Simulation summary

DFT (PBEsol) run on Hf4Si2CP in P-3m1 finished: elastic constant C33 = 243.6 GPa, elastic constant C44 = 131.7 GPa, Poisson's ratio (Hill average) = 0.302, longitudinal speed of sound in a polycrystal = 4.958 km/s, transverse speed of sound in a polycrystal = 2.641 km/s, elastic Debye temperature = 345.2 K
B1WC run on FePSe in P21/c, +1.5% uniaxial strain along [001], other dimensions held finished: theoretical smallest direct gap = 1.566 eV
DFT (PBEsol) run on I4 Mn1 Rb2 in I4/mmm, tetragonal (remark: not the ground state) finished: energy of formation = -1.16 eV/atom
r2SCAN meta-GGA run on Bi1 O2 Sb1 Se1 in Cmmm, orthorhombic finished: lattice constant a = 5.404 Å, lattice constant b = 12.16 Å, lattice constant c = 5.436 Å, density = 8.213 g/cm³, mean distance to the nearest neighbour = 2.436 Å, shortest distance from Bi to its first shell of neighbours = 2.365 Å
r2SCAN meta-GGA run on Hf1 Mn1 Sb2 in P-3m1, trigonal finished: net moment = 1.06 μB/atom
MS0 run on La2 S7 Zr2 in Fd-3m, cubic finished: volume = 25.1 Å³/atom
r2SCAN meta-GGA run on Cu5 Sn1 in R32, rhombohedral finished: volume = 13.2 Å³/atom
DFT-LDA run on open-framework silicon (Si24), +0.8% uniaxial strain along [001] (remark: doubtful: the result may have an error that comes from the set-up or the analysis) finished: mean electron mass = 0.28 m_e; vs measured: unstrained Si (phase not stated): electron mass 0.19 m_e (lowest value of the anisotropic mass)
HSEsol run on As3 Ga1 In3 P1 in Cm, monoclinic, +2% biaxial strain in the (001) plane finished: theoretical smallest direct gap = 0.290 eV
HSE06 hybrid DFT run on Li2CuSbS4 in Pc, +1% biaxial strain in the (001) plane finished: onset of strong absorption (10 per μm) = 2.453 eV, reflectance at 589 nm = 22.48 %, refractive index at 589 nm = 2.804, extinction coefficient at 589 nm = 0.010, refractive index at 193 nm = 2.543, extinction coefficient at 193 nm = 0.662
BEEF-vdW run on Ru2RhAgAl6 in Amm2 (remark: doubtful: it includes the strain energy of another functional's geometry) finished: energy of formation = -0.56 eV/atom
r2SCAN meta-GGA run on Cu1 In2 Sb1 Se2 in I-4m2, tetragonal, on the lattice of CuIn2AsSe2 finished: theoretical band gap = 0.00 eV
DFT (PBEsol) run on Al4CO4 (aluminum tetraoxycarbide) in Cmc2_1, orthorhombic, +2% biaxial strain in the (001) plane finished: volume = 12.8 Å³/atom; vs measured: unstrained Al4CO4 (Cmc21): volume 12.46 Å³/atom (diffraction)
WC run on Ni1 Pd1 Si1 in P4/nmm, tetragonal (remark: doubtful: it includes the strain energy of another functional's geometry) finished: energy of formation = -0.70 eV/atom
SevenNet-0 (machine-learned potential) run on Zr6CAs in R-3 (remark: without LO-TO splitting) finished: top optical phonon = 547 cm-1
PET-OMat-S (machine-learned potential) run on Co1 Pd1 Pt2 in P4/mmm, tetragonal finished: volume = 14.4 Å³/atom
HISS+SOC run on Ag1 Ge1 Rh2 in P4/mmm, tetragonal, P4/mmm order with 67% unlike pairs finished: theoretical band gap = 0.00 eV
DFT (PBEsol) run on Al1 Co2 Sn1 in P4/mmm, tetragonal, P4/mmm order with 67% unlike pairs finished: net moment = 0.30 μB/atom
BEEF-vdW run on Hg1 O6 Ta2 in P4_2/mnm, tetragonal finished: energy of formation = -2.26 eV/atom
rMS-RPBEl run on MgBeZn2O4 in I-42m finished: hole mass (harmonic mean over directions) = 0.860 m_e
DFT-LDA run on Ag2ZnSi2 in C2/m finished: bulk modulus = 110 GPa
r2SCAN meta-GGA run on Al2 Ca3 Tl4 in C2/m, monoclinic finished: density of states within about 0.2 eV of the Fermi level = 0.373 states/eV per atom
HSE06 hybrid DFT run on MgCr2Cl6 in C2/m finished: theoretical band gap = 2.54 eV
PBEsol+DMFT run on Fe3SnSe2 in P63/mmc finished: largest lasting moment of a d shell in the paramagnet = 2.561 μB, largest instantaneous moment of a d shell = 2.771 μB